DFT-r2SCAN gives monoclinic C4H8N3O3P [P2_1] a r2SCAN gap without SOC of 2.68 eV.
DFT-r2SCAN gives rhombohedral potassium lead tribromide [R3c] a r2SCAN gap without SOC of 2.97 eV.
DFT-r2SCAN gives C14H12Cl2N2O2Os [C2/c] a r2SCAN gap without SOC of 2.34 eV.
DFT-r2SCAN gives NaBeInBr4 [P21/m] a r2SCAN gap without SOC of 3.53 eV.
DFT-r2SCAN predicts that monoclinic Na3Mg2SbSe6 [C2/m] has a r2SCAN gap without SOC of 0.68 eV.
DFT-r2SCAN predicts that triclinic BaAg2GeTeSe3 [P1] has a r2SCAN gap without SOC of 0.20 eV.
DFT-r2SCAN gives orthorhombic K4Br3Cl [Cmmm] a r2SCAN gap without SOC of 5.21 eV.
DFT-r2SCAN predicts that monoclinic CsK2Tl3F6 [C2/m] has a r2SCAN gap without SOC of 3.62 eV.
DFT-r2SCAN gives triclinic ZnGa2Te2Se2 [P1] a r2SCAN gap without SOC of 1.70 eV.
DFT-r2SCAN predicts that Cs2HgSb4S8 [P-1] has a r2SCAN gap without SOC of 1.98 eV.
DFT-r2SCAN gives rhombohedral KSr2AtO6 [R-3] a r2SCAN gap without SOC of 1.97 eV.
DFT-r2SCAN gives trigonal Nb3SeBr6Cl [P3m1] a r2SCAN gap without SOC of 0.92 eV.
DFT-r2SCAN predicts that orthorhombic Sr2SiSe4 [Ama2] has a r2SCAN gap without SOC of 2.94 eV.
DFT-r2SCAN gives orthorhombic KCdPO4 [Cmcm] a r2SCAN gap without SOC of 3.22 eV.
DFT-r2SCAN gives monoclinic ZnNbO3F [C2/m] a r2SCAN gap without SOC of 4.16 eV.
DFT-r2SCAN gives monoclinic C15H18O7 [P2_1] a r2SCAN gap without SOC of 4.00 eV.
DFT-r2SCAN gives triclinic C8H10Cl2O2Ru [P-1] a r2SCAN gap without SOC of 2.37 eV.
DFT-r2SCAN gives monoclinic C3H7ClOSn [P2_1/c] a r2SCAN gap without SOC of 3.49 eV.
DFT-r2SCAN gives trigonal CsMgScI6 [P312] a r2SCAN gap without SOC of 2.74 eV.
DFT-r2SCAN predicts that trigonal CsKPbCl6 [P312] has a r2SCAN gap without SOC of 2.18 eV.
DFT-r2SCAN predicts that RbTl2ScF6 [P21/c] has a r2SCAN gap without SOC of 5.03 eV.
DFT-r2SCAN gives Zn2GaPN4 [I-4] a r2SCAN gap without SOC of 2.87 eV.
DFT-r2SCAN predicts that monoclinic Cs4Re6Se13 [C2/c] has a r2SCAN gap without SOC of 1.28 eV.
DFT-r2SCAN gives trigonal silver fulminate (AgCNO) [R-3] a r2SCAN gap without SOC of 3.31 eV.
DFT-r2SCAN gives PbUO2(SeO3)2 [Pmc21] a r2SCAN gap without SOC of 2.17 eV.
DFT-r2SCAN gives monoclinic K2Li2ThSe4 [C2/m] a r2SCAN gap without SOC of 2.61 eV.
DFT-r2SCAN predicts that triclinic NaLiIn2Cl4 [P1] has a r2SCAN gap without SOC of 1.58 eV.
DFT-r2SCAN gives monoclinic LiPb2BiSe4 [P2/m] a r2SCAN gap without SOC of 0.28 eV.
DFT-r2SCAN gives rhombohedral Cd4Te3Se [R3m] a r2SCAN gap without SOC of 0.82 eV.
DFT-r2SCAN gives perovskite ScRhO3 a r2SCAN gap without SOC of 1.43 eV.
DFT-r2SCAN gives orthorhombic BaGeN2 [Cmce] a r2SCAN gap without SOC of 2.70 eV.
DFT-r2SCAN predicts that monoclinic trilithium tantalate [C2/m] has a r2SCAN gap without SOC of 3.17 eV. As measured, Li3TaO4 (alloy, Fm-3m) has a band gap of 4.65 eV.